{"compound": "Mo1 V1", "space_group": "Pm-3m", "method": "PBEsol", "bulk elastic modulus [GPa]": 246}
{"compound": "Cu1 Lu1 S3 Sr1", "space_group": "Cmcm", "method": "DD-r2SCANH with spin-orbit coupling", "theoretical bandgap [eV]": 2.61}
{"compound": "Cu1 Ga3 Ge6 Lu6 Ni2 Y6", "space_group": "P21/m", "system": "(001) surface", "method": "RPBE", "non-dissociative N2 adsorption energy with the RPBE functional [eV]": -1.33}
{"compound": "CsZr3InBi4", "space_group": "P6/mmm", "method": "r2SCAN+rVV10", "remark": "the magnetic order is undecided", "maximum magnetic moment on an individual atom [μ_B]": 0.22, "saturation magnetization [T]": 0.05, "abs(P(EF)) [%]": 27, "magnetic energy difference ΔE = E_other − EFM (lowest-energy other order) [meV per magnetic atom]": 0.0}
{"compound": "Na2ScInS4", "space_group": "P2/m", "method": "the study of doping limits (r2SCAN, against HSE06's band edges)", "E_pin(p-type) − E_VBM [eV]": 0.47, "n-type doping limit below the conduction band minimum [eV]": -0.15, "higher of the two doping limits, each measured into the gap from its band edge [eV]": 0.47}
{"compound": "Zn2SiO4", "space_group": "I-42d", "method": "r2SCAN+rVV10", "atomic volume [A^3/atom]": 11.2, "experimental value": "Zn2SiO4 (R-3): volume 12.52 Å³/atom (diffraction)"}
{"compound": "F7 Hf1 Rh1", "space_group": "P21/c", "system": "(11-2) surface", "method": "r2SCAN", "surface energy [J m-2]": 0.83}
{"compound": "Co8 Rh1", "space_group": "I4/mmm", "system": "isolated Cu solute atom", "method": "r2SCAN", "solution enthalpy ΔH_sol of copper [eV]": 0.31, "enthalpy of solution of Cu at saturation [eV]": 0.31, "ΔV per Cu atom [Å³]": -3.4, "enthalpy of solution at saturation relative to that from the pure element [eV]": 0.00}
{"compound": "F24 P8 Pt1 Ru1", "space_group": "Amm2", "system": "(110) surface", "method": "r2SCAN+rVV10", "remark": "perhaps lowered by a distortion", "surface energy [J m-2]": 0.10}
{"compound": "LiAlSiTe2Se2", "space_group": "C2", "method": "r2SCAN+rVV10", "magnetization M [μ_B/atom]": 0.00}
{"compound": "C3 Mg5 Nb2 O6 Ti2", "space_group": "P63/mmc", "method": "r2SCAN", "density ρ [g cm⁻³]": 4.92, "E_hull (compound itself excluded from the hull) [meV per atom]": 48, "atomisation energy per atom [eV per atom]": 6.12, "density of states at the Fermi level [per eV per atom]": 0.14}
{"compound": "MgNiPt4Zn4", "space_group": "Pm", "method": "r2SCAN", "magnetization M [μ_B/atom]": 0.00}